First-principles data

Q: What does MACE-MPA-0 (machine-learned potential) give for MnFe2CoPt2 in P4mm?
A: The V/N is 13.1 Å^3/atom.

Q: What does DFT (r2SCAN) give for Zn3SSeTe in Imm2?
A: The V/N is 23.5 Å^3/atom.

Q: What does DFT-PBEsol give for ScRh6Ga5 in Cmmm?
A: The V/N is 13.8 Å^3/atom.

Task: estimate the PET-MAD-S 1.6 (machine-learned potential) result for Y5AgIn4 in P4/mmm.
Answer: V/N 26.1 Å^3/atom

Task: estimate the DFT (LDA) result for MgHg2Se2S in P1.
Answer: V/N 25.6 Å^3/atom

Q: What does PET-OMAD-S (machine-learned potential) give for Pd6Cu5Ge in Cmmm?
A: The V/N is 13.2 Å^3/atom.

Measurements on SrH4N2 (I41/amd) find a volume of 11.58 Å³/atom (diffraction).
Task: estimate the SevenNet-0 (machine-learned potential) result for SrH4N2 in I41/amd.
Answer: V/N 12.4 Å^3/atom

Task: estimate the DFT-PBEsol result for layered LiRhO2.
Answer: V/N 9.3 Å^3/atom

As measured, CaPtAl (Pnma) has a volume of 19.82 Å³/atom (293 K, diffraction).
Task: estimate the DFT (r2SCAN) result for CaPtAl in P4/nmm.
Answer: V/N 21.0 Å^3/atom

Task: estimate the DFT-PBEsol result for L10 CoNi in P4/mmm.
Answer: V/N 10.4 Å^3/atom

Q: What does hybrid DFT (HSE06) give for Ir4Mg3Si in Fmmm?
A: The V/N is 13.9 Å^3/atom.

Task: estimate the hybrid DFT (HSE06) result for Cd5S3SeTe in Imm2.
Answer: V/N 28.0 Å^3/atom

Experimentally, Ba2Cd (I4/mmm) has a volume of 46.23 Å³/atom (diffraction).
Q: What does PBEsol+SOC give for Ba2Cd in I4/mmm?
A: The V/N is 43.6 Å^3/atom.

Task: estimate the DFT-PBEsol result for LuTeH in P-6m2.
Answer: V/N 17.6 Å^3/atom

Q: What does DFT (r2SCAN) give for CsMgAgS2 in Cmme?
A: The V/N is 27.6 Å^3/atom.

Q: What does vdW-DF-cx give for GeScGaTe4 in I-4?
A: The V/N is 34.4 Å^3/atom.

Q: What does DFT (r2SCAN) give for Ca3CuN2O in P4/mmm?
A: The V/N is 14.9 Å^3/atom.

Task: estimate the PET-OMAD-S (machine-learned potential) result for Ba4CaMg3Ge4 in Pm.
Answer: V/N 28.6 Å^3/atom

Task: estimate the DFT (r2SCAN) result for Pd4AsN7 in R3.
Answer: V/N 12.1 Å^3/atom

Task: estimate the DFT (r2SCAN) result for Fe3RuGa2 in P1.
Answer: V/N 13.0 Å^3/atom

Q: What does DFT-PBEsol give for AuSn2Sb in R-3m?
A: The V/N is 25.1 Å^3/atom.

Q: What does DFT-PBEsol give for AgAs2 in P21/c?
A: The V/N is 22.1 Å^3/atom.

Q: What does DFT (r2SCAN) give for ScMnFe2C in P4/mmm (remark: doubtful)?
A: The V/N is 12.7 Å^3/atom.

Task: estimate the MACE-MPA-0 (machine-learned potential) result for LaY3Ni14 in R3m.
Answer: V/N 14.5 Å^3/atom

Q: What does DFT-PBEsol give for Sc3PdCu2Zn3 in P-62m?
A: The V/N is 16.1 Å^3/atom.

Experimentally, Fe3Pt (Pm-3m) has a volume of 14.49 Å³/atom (diffraction).
Task: estimate the SevenNet-0 (machine-learned potential) result for Fe3Pt in P63/mmc.
Answer: V/N 13.1 Å^3/atom

Task: estimate the DFT (r2SCAN) result for PdCoIn4 in P4/mmm.
Answer: V/N 20.5 Å^3/atom

Task: estimate the EAM (force field) result for Co5Ni2 in C2/m.
Answer: V/N 11.8 Å^3/atom

Q: What does DFT (LDA) give for BiScTe3 in R3m?
A: The V/N is 29.9 Å^3/atom.

Task: estimate the DFT-PBEsol result for Be8SeO7 in P3m1.
Answer: V/N 8.0 Å^3/atom

Task: estimate the PET-OMat-S (machine-learned potential) result for ScMnFeCoC in Pmmm.
Answer: V/N 11.4 Å^3/atom

Q: What does DFT-PBEsol give for Ba5Cd6 in P-6m2?
A: The V/N is 34.2 Å^3/atom.